Calculated properties

| crystal | symmetry | system | method | result | expt. |
|---|---|---|---|---|---|
| TlCaI₃ | Cmcm, no. 63 | - | r²SCAN with spin-orbit coupling | bandgap computed using r2SCAN with SOC 3.28 eV | - |
| LaBiO₂Cl₂ | P2₁/m, no. 11 | - | r²SCANh | calculated direct gap E_g^dir 5.08 eV; ΔE vs. competing phases -16 meV per atom | - |
| Ba₂MgCl₆ | P2₁/c, no. 14 | - | HSE06 | calculated direct gap E_g^dir 6.99 eV | - |
| Pb₂Th₃O₈ | I4/mmm, no. 139 | compare: mixture | LDA | volume V calculated within the local density approximation (LDA) 15.58 Å^3/atom; LDA-calculated formation enthalpy ΔH_f at 0 K -3.327 eV atom⁻¹ | - |
| BePO₂F₃ | I2₁2₁2₁, no. 24 | - | PBE | mass per unit volume 1.75 g/cm³; cohesive energy E_c 5.12 eV atom⁻¹ | - |
| TlFeCl₄ | I4₁/a, no. 88 | - | PBE | E_form -0.95 eV atom⁻¹ | - |
| HgCrF₆ | R3̄, no. 148 | - | PBE | atomic volume 15.0 Å^3/atom | volume 13.54 Å³/atom (diffraction) |
| GaAlCl4 | Pnna | - | r²SCAN+rVV10 | E_form -1.52 eV atom⁻¹ | - |
| TaSe₄ | C2/m, no. 12 | - | r²SCAN+rVV10 | mass per unit volume 6.55 g/cm³; ΔE vs. competing phases 226 meV per atom; cohesive energy E_c 4.21 eV atom⁻¹; D(E_F) 0.11 per eV per atom | - |
| EuBeF₄ | I4₁/a, no. 88 | - | r²SCAN+rVV10 | calculated direct gap E_g^dir 1.44 eV | - |
| FeSbOF6 | Cc | - | r²SCAN+U | mass per unit volume 3.72 g/cm³; ΔE vs. competing phases 25 meV per atom | - |
| LiFe₂O₃ | P2, no. 3 | - | r²SCAN+U+rVV10 | atomic volume 9.5 Å^3/atom | - |
| Rb₂FeCl₄ | I4/mmm, no. 139 | bands: pbesol, kelvin: 600 | PBEsol+DMFT on the frontier bands at 600 K | single-axis instantaneous local moment (frontier-band DMFT) 3.99 Bohr magnetons | - |
| YCuTe2 | P2/m | - | r2SCAN | mass per unit volume 6.03 g/cm³; ΔE vs. competing phases 25 meV per atom; cohesive energy E_c 4.20 eV atom⁻¹ | - |
| NbGa₂ | Cmmm, no. 65 | - | r2SCAN | mass per unit volume 7.98 g/cm³; cohesive energy E_c 4.36 eV atom⁻¹; D(E_F) 0.339 per eV per atom | - |
| BaSr2Cl6 | P-3m1 | - | r²SCAN+rVV10 | magnetic moment per atom 0.00 Bohr magnetons per atom | - |